Calculated properties

hybrid DFT (HSE06) predicts that Ag5Sr in P6/mmm (+3% biaxial strain in the (11-20) plane) has a density of states N(E) averaged over approximately E_F ± 0.2 eV of 0.315 states/eV per atom and a mean biaxial stress (tension positive) of 2.333 GPa.
optPBE-vdW predicts that PbCuLa in P6_3mc has a V/N of 26.0 Å³/atom.
LDA+U predicts that NiLaO2 in P4/mmm (-1.6% biaxial strain in the (001) plane) (remark: doubtful; without LO-TO splitting) has a highest phonon wavenumber at q = 0 (without LO–TO splitting) of 624 cm-1.
r²SCAN+D3(BJ)-ATM gives rhombohedral LaAlO3 in R-3c an E_f of -3.67 eV atom⁻¹. When it is measured, the formation enthalpy is -3.7185 eV/atom (298 K).
PET-MAD-S 1.6 (machine-learned potential) predicts that Mg2Ca2AsTe2Cl in Imm2 has a V/N of 27.2 Å³/atom.
hybrid DFT (HSE06) gives CaB2C2 in Pnnm a theoretical band gap of 0.84 eV.
r²SCAN+D3(BJ) predicts that AgNCO in Cmcm (remark: without LO-TO splitting) has a highest phonon wavenumber at q = 0 (without LO–TO splitting) of 2182 cm-1.
MACE-MPA-0 (machine-learned potential) gives GaTaTiC in P-3m1 (+3% biaxial strain in the (0001) plane) a lowest optical-branch frequency at the BZ center (negative for an imaginary mode) of 76.04 cm-1.
hybrid DFT (HSE06) predicts that InIr2Hf in I4/mmm has a theoretical band gap of 0.00 eV.
DFT-PBEsol predicts that alpha-cadmium diphosphide (-2.4% biaxial strain in the (001) plane) has a V/N of 22.3 Å³/atom. When unstrained CdP2 (Pna21) is measured, the volume is 23.07 Å³/atom (diffraction).
DFT-PBEsol gives ordered Sn0.5Ge0.5 in P3m1 (at 3 GPa) a V/N of 27.3 Å³/atom.
HISS predicts that W2ZnO4 in Fd-3m (-0.75% biaxial strain in the (111) plane) has a density of states N(E) averaged over approximately E_F ± 0.4 eV of 0.276 states/eV per atom, an elastic strain energy of 0.472 meV per atom and a mean biaxial stress (tension positive) of -1.004 GPa.
DFT-PBEsol gives RuMo4 in I4/m a V/N of 15.0 Å³/atom.
RPA@r²SCAN gives CaZnSi2N4 in I-4 an E_f of -1.05 eV atom⁻¹.
DFT-PBEsol gives SrIn2O4 in Pnma (+1.6% biaxial strain in the (001) plane) a static dielectric constant ε_0 of 15.9. Experimentally, unstrained SrIn2O4 (Pnma) has a static permittivity of 12.3 (polycrystal, 96.5% dense, microwave dielectric measurement).
r²SCAN+D4 gives CsICl2 in P63/mmc (remark: doubtful: it includes the strain energy of another functional's geometry) an E_f of -1.37 eV atom⁻¹. Measurements on CsICl2 (R-3m) find a formation enthalpy of -511 kJ/mol (powder, reaction calorimetry with aqueous silver nitrate).
DFT-PBEsol gives Al3Ga2InAs4Sb2 in Cm (+3% uniaxial strain along [100], other dimensions held) a lowest optical-branch frequency at the BZ center (negative for an imaginary mode) of 43.34 cm-1.
DFT-PBEsol gives Ge4C in R3m (+3% biaxial strain in the (0001) plane) a lowest optical-branch frequency at the BZ center (negative for an imaginary mode) of 49.40 cm-1.
DFT (LDA) gives InAuSb2 in P4mm (remark: doubtful) a ⟨v_F⟩ of 8.815 10⁵ m/s.
HISS gives HfMnAu4 in C2/m a V/N of 17.9 Å³/atom.
BEEF-vdW predicts that LuHBr2 in P6_3/mmc (remark: without LO-TO splitting) has a highest phonon wavenumber at q = 0 (without LO–TO splitting) of 1075 cm-1.
optB88-vdW gives antiperovskite SnY3C a theoretical band gap of 0.00 eV.
DFT-PBEsol gives ReBa2AgO6 in Fm-3m (remark: doubtful) a hole effective mass (harmonic mean over directions) of 0.619 mₑ.
PET-OMat-S (machine-learned potential) gives ordered LaZn1.5Cd0.5 in P-6m2 a V/N of 24.3 Å³/atom.
DD-r²SCANH gives ordered AuAlSe1.5Te0.5 in C2 (at 6 GPa) a theoretical lowest direct bandgap of 2.342 eV.
evGW@r²SCAN predicts that Sc2RbCl7 in Cmmm has a theoretical lowest direct bandgap of 6.556 eV.
PET-OMat-S (machine-learned potential) predicts that MnNb2 in I4/mmm has a lowest optical-branch frequency at the BZ center (negative for an imaginary mode) of 180.5 cm-1.
MACE-MPA-0 (machine-learned potential) predicts that NbLaBa2O6 in R-3 (+0.8% biaxial strain in the (0001) plane) has an elastic strain energy of 1.356 meV per atom and a mean biaxial stress (tension positive) of 1.631 GPa.
r²SCAN+rVV10 predicts that RuScP in P-62m has a V/N of 14.9 Å³/atom.
r²SCAN+SOC gives AgCuIn2Bi2 in F222 a V/N of 23.9 Å³/atom.
SCAN predicts that GeRu2O6 in P-31m (remark: doubtful: the run may have ended in a false, metastable or unconverged electronic or spin state) has a density of states N(E) averaged over approximately E_F ± 0.2 eV of 0.809 states/eV per atom and a highest spin moment of any atom of 0.000 μ_B.
DFT-PBEsol gives CaMgS2 in P4/mmm a V/N of 20.1 Å³/atom.